First-principles data

When Ca<sub>2</sub>O<sub>4</sub>Ru (space group Cmce) (at 4 GPa) is calculated with r2SCAN meta-GGA, the density of states within about 0.4 eV of the Fermi energy is 0.213 states/eV per atom, the spin polarization near the Fermi level is -73.30 % and the largest atomic spin magnetic moment is 1.444 μ_B. Experiment gives Ca2O4Ru (Pbca) an ordered moment of 1.3 μB (for Ru, by neutron diffraction, on a powder). We ran DFT (PBEsol) on Cs4RbKBi2 (space group P-6m2) and found that its density of states within about 0.4 eV of the Fermi energy is 0.730 states/eV per atom. When Mn<sub>3</sub>O<sub>8</sub>SbZn<sub>2</sub> (space group R-3m) is calculated with rev-vdW-DF2 (remark: not the ground state), the density of states within about 0.4 eV of the Fermi energy is 0.269 states/eV per atom, the spin polarization near the Fermi level is 80.10 % and the largest atomic spin magnetic moment is 4.138 μ_B. We ran r2SCAN+SOC on GaPt<sub>2</sub>Zr (space group P4<sub>2</sub>/mmc) and found that its density of states within about 0.4 eV of the Fermi energy is 0.508 states/eV per atom. When Al<sub>6</sub>Ga<sub>2</sub>Mn (space group P-6) is calculated with SCAN, the density of states within about 0.4 eV of the Fermi energy is 0.345 states/eV per atom. When Ag<sub>2</sub>Au<sub>9</sub>Co (space group C2/m) is calculated with PBEsol+SOC, the density of states within about 0.4 eV of the Fermi energy is 0.543 states/eV per atom, the largest atomic spin magnetic moment is 1.779 μ_B and the largest single-atom μ<sub>orb</sub> (magnitude) is 0.107 μ_B. We ran r2SCAN+rVV10 on Ge<sub>5</sub>Ni<sub>4</sub>V<sub>2</sub> (space group Ibam) (on the lattice of Ti4V2Ge5) and found that its density of states within about 0.4 eV of the Fermi energy is 0.709 states/eV per atom. When NbTa5Mo6 (space group Immm) (at 6 GPa) is calculated with r2SCAN meta-GGA, the density of states within about 0.4 eV of the Fermi energy is 0.689 states/eV per atom. When Fe<sub>5</sub>Ni<sub>6</sub>Sn (space group C2/m) is calculated with DFT (PBEsol), the density of states within about 0.4 eV of the Fermi energy is 0.825 states/eV per atom, the spin polarization near the Fermi level is -38.40 % and the largest atomic spin magnetic moment is 2.535 μ_B. When Cu<sub>4</sub>Pb<sub>5</sub>Y<sub>2</sub> (space group I4/mmm) is calculated with HSE06 hybrid DFT, the density of states within about 0.4 eV of the Fermi energy is 0.393 states/eV per atom. When Hf<sub>2</sub>Ni<sub>4</sub>Si<sub>4</sub>Zr (space group Immm) (+1% uniaxial strain along [001]) is calculated with HSE06 hybrid DFT, the density of states within about 0.4 eV of the Fermi energy is 0.245 states/eV per atom, the E<sub>strain</sub> is 1.502 meV atom⁻¹ and the axial stress under uniaxial loading (tensile positive) is 3.191 GPa. We ran DFT (PBEsol) on As<sub>2</sub>BIn (space group Cm) and found that its density of states within about 0.4 eV of the Fermi energy is 0.122 states/eV per atom.